Computed values

r²SCAN predicts that the (010) surface of Ca3Mg2Ga4 [C2/m] (9.0 Å film) has a density of states within about 0.2 eV of the Fermi energy of 0.509 states/eV per atom.
HSE gives Mg2Y2Cu [C2/c] a density of states within about 0.4 eV of the Fermi energy of 0.649 states/eV per atom.
GGA-PBEsol predicts that Mn₄NiAuN₂ [P6̄m2, hexagonal] has a single-crystal elastic constant C13 of 154.5 GPa, a single-crystal elastic constant C33 of 332.6 GPa, a single-crystal elastic constant C44 of 90.62 GPa, a maximum site-projected spin moment of 2.223 μ_B, a Poisson's ratio from the Hill-averaged bulk and shear moduli of 0.317 and a longitudinal wave velocity of the polycrystalline aggregate of 5.924 km s⁻¹.
PET-MAD-S 1.6 (machine-learned potential) gives the (101) surface of ScTi4Rh5 [P4/mmm] (11.7 Å film) a surface energy per unit area of 2.3 J m⁻².
GGA-PBEsol predicts that the MgLa₃Al (001) surface [Cmcm, orthorhombic] (10.9 Å film) has a work function φ of 3.3 eV.
r²SCAN predicts that In-site Sr (Sr(In)) in φ-AgIn₂ (1 in 16) has a doped-site bond distance d_avg, averaged over the 15 nearest neighbours of 3.561 angstrom and a change in cell volume per atom of 2.347 %.
r²SCAN gives Cd₂MgHg₃Zn₂S₈ [C2, monoclinic] a directionally averaged hole effective mass (harmonic mean) of 0.376 mₑ and a ΔE_mix vs. C2 CdHg₂ZnS₄ and C2 CdMg₂ZnS₄ of -0.064 meV/atom.
rVV10 gives the URh₂Ge₂ (100) surface [P4/nmm, tetragonal] (6.2 Å film) (remark: not the ground state) a density of states within about 0.2 eV of the Fermi energy of 1.279 states/eV per atom and a spin polarisation near the Fermi level of 47.55 %.
HSE03 predicts that the HfTaVC₂ (112̄0) surface [R3m, rhombohedral] (6.2 Å film) has a calculated bandgap energy of 0.0 eV.
HSEsol predicts that the Ca₂Cu₂AsSb (112̄0) surface [P6̄m2, hexagonal] (6.4 Å film) (remark: doubtful: this k-mesh is coarse for a metal) has a VBM depth below vacuum of 4.6 eV.
BEEF-vdW predicts that the (10-10) surface of TiAl2 [P63/mmc] (8.8 Å film) has a work function φ of 4.3 eV.
r²SCAN predicts that N-site C (C(N)) in Y₂NO [R3̄m, rhombohedral] (1 in 7) has a density of states within about 0.4 eV of the Fermi energy of 0.238 states/eV per atom.
rev-vdW-DF2 gives P-site S (S(P)) in SrGe₂P₂ [R3̄m, rhombohedral] (1 in 14) a density of states within about 0.4 eV of the Fermi energy of 0.185 states/eV per atom.
GGA-PBEsol gives NbMoSi [P6̄2m, hexagonal] a density of states within about 0.2 eV of the Fermi energy of 0.400 states/eV per atom, an isotropic shear modulus μ (Hill approximation) of 120.2 GPa, a Young's modulus E in the Hill approximation of 307.5 GPa, a single-crystal elastic constant C11 of 389.8 GPa, a single-crystal elastic constant C12 of 161.8 GPa and a single-crystal elastic constant C13 of 164.8 GPa.
GGA-PBEsol predicts that Hg₂SiGeS₂ [Pc, monoclinic] has a crystallographic density Dx of 7.290 g cm⁻³, a mean nearest-neighbour (NN) spacing of 2.551 angstrom, a lattice parameter along the a axis of 6.226 angstrom, a lattice parameter b of 7.335 angstrom, a cell parameter along the c axis of 6.188 angstrom and a β (conventional cell) of 114.1 deg.
HSEsol gives hcp Ru [P63/mmc] a density of states within about 0.2 eV of the Fermi energy of 0.642 states/eV per atom and an avg. Fermi velocity vF of 7.975 10⁵ m/s.
SevenNet-0 (machine-learned potential) predicts that the (010) face of AgAlTe₂ (silver aluminum ditelluride) [Pmn2₁, orthorhombic] (8.8 Å film) has a surface energy per unit area of 0.1 J m⁻².
r²SCAN gives Ca substituting for Sr (13-fold site) in Sr4In2N [I41/amd] (1 in 16) a density of states within about 0.4 eV of the Fermi energy of 0.417 states/eV per atom.
HSE gives La2YLuO6 [R3] an electron band mass of 0.52 mₑ.
HSE predicts that Ca₂Sb₂O₇ (calcium pyroantimonate) [Fd3̄m, cubic] has a calculated largest spacing between adjacent energy levels near the Fermi level of 1.448 eV and a calculated ε(lowest unoccupied) − ε(highest occupied) of 1.448 eV. When Ca2Sb2O7 (Imma) is measured, the optical gap is 4.5 eV (from a Tauc plot, at an unstated temperature, by diffuse reflectance, on a powder).
DD-RSH-CAM predicts that CsAgO [I4/mmm, tetragonal] has a calculated largest spacing between adjacent energy levels near the Fermi level of 4.251 eV and a calculated ε(lowest unoccupied) − ε(highest occupied) of 4.251 eV.
GGA-PBEsol gives the Hf₄GaSnN₂ (112̄0) surface [P6̄m2, hexagonal] (4.8 Å film) a work function φ of 3.5 eV.
GGA-PBEsol gives DyTi₂InGa₃ [Fmm2, orthorhombic] a crystallographic density Dx of 7.597 g cm⁻³, a mean nearest-neighbour (NN) spacing of 2.737 angstrom, a lattice parameter along the a axis of 5.456 angstrom, a lattice parameter b of 9.771 angstrom, a cell parameter along the c axis of 9.548 angstrom and a mean nearest-neighbour (NN) distance of gallium for a coordination number of 9 of 2.811 angstrom.
r²SCAN gives Hf₂TiNi₂ [Immm, orthorhombic] a calculated bandgap energy of 0.0 eV.
AM05 gives Al-site Ge (Ge(Al)) in Sc₆Al₂CN [I4/mmm, tetragonal] (1 in 6) a density of states within about 0.4 eV of the Fermi energy of 0.389 states/eV per atom.
HSEsol predicts that Ag₂Cu₃Al₈ [Cmmm, orthorhombic] has a calculated bandgap energy of 0.0 eV.
LDA gives Se-site Bi (Bi(Se)) (site 2 of 3) in Rb₂Sb₂SSe₃ [P1, triclinic] (1 in 12) a net spin magnetic moment per cell of 1 μ_B and a maximum site-projected spin moment of 0.641 μ_B.
GAM gives Fe substituting for Cu (site 2 of 5) in Y2Cu7Al [P-4m2] (1 in 28) a density of states within about 0.4 eV of the Fermi energy of 0.647 states/eV per atom and a maximum site-projected spin moment of 0.000 μ_B.
GGA-PBEsol gives Sn-site Au (Au(Sn)) in RuSn₂ [I4/mcm, tetragonal] (1 in 16) a density of states within about 0.4 eV of the Fermi energy of 0.667 states/eV per atom.
LDA predicts that a neutral S vacancy (V(S)) in TiCu₃S₄ [I4̄2m, tetragonal] (32-atom cell, from the pure elements) (remark: doubtful: it includes the strain energy of another functional's geometry) has an energy of formation of 2.3 eV.
GGA-PBEsol gives Ag₄Zn₄Al₃GaTe₁₂ [P1, triclinic] (remark: doubtful) a directionally averaged hole effective mass (harmonic mean) of 0.595 mₑ.
PBEsol+SOC predicts that the FrKCl₂ (112̄0) surface [R3̄m, rhombohedral] (11.7 Å film) has a surface energy per unit area of 0.2 J m⁻².